With B3LYP, we obtain for paraelectric LiNbO3 (space group R-3c) a volume of 10.7 Å³/atom. As measured, it has a volume of 10.29 Å³/atom (diffraction). Calculations on stannite Cu₂ZnSiTe₄ with HSE06 with spin-orbit coupling where it matters, at 300 K yield a density-of-states mass of the electrons in HSE06 of 0.38 mₑ. Calculations on Ca₄S₃ (space group R-3m, no. 166) (start: PBEsol) with G0W0@PBEsol yield a quasiparticle weight Z at the Fermi level by G0W0 from PBEsol of 0.613, a narrowing of the bands at the Fermi level by G0W0 from PBEsol of -30 % and an occupied bandwidth by G0W0 from PBEsol of 2.22 eV. Calculations on Ti₃Os₂Zn (space group P4/mmm, no. 123) with r2SCAN meta-GGA yield a formation energy of -0.62 eV/atom. Calculations on KLiZnO₂ (space group C2/m, no. 12) with HSE06 hybrid DFT yield a formation energy of -1.58 eV/atom. Calculations on SrNdAlO₄ (space group I4mm, no. 107) with HSE06 hybrid DFT (remark: 4f levels left out) yield a calculated least direct gap of 5.00 eV. With r2SCAN meta-GGA, we obtain for tolovkite (IrSbS) (space group P213) a net magnetic moment of 0.00 μB/atom. With strained cells' levels (r²SCAN, without spin-orbit coupling), we obtain for CuIn5Te8 (space group P-42m) a holes' deformation potential of 1.4 eV. Calculations on Y₄Pd₃Ga₁₆ (space group P4/mmm, no. 123) with DFT (PBEsol) yield a net magnetic moment of 0.00 μB/atom. Calculations on the α-Mg₂V₂O₇ (010) surface (space group P2₁/c, no. 14) with r2SCAN meta-GGA yield an ionization energy of 8.43 eV. With Meep, on r²SCAN+U with the gap of HSE06, we obtain for LiCrSi₂O₆ (space group C2/c, no. 15) a wire-grid extinction ratio at 193 nm of 4.8 dB and a wire-grid transmittance at 193 nm of 73 %. With r²SCANh, we obtain for La₄Sb₂O₉ (space group P1, no. 1) a formation energy of -2.89 eV/atom.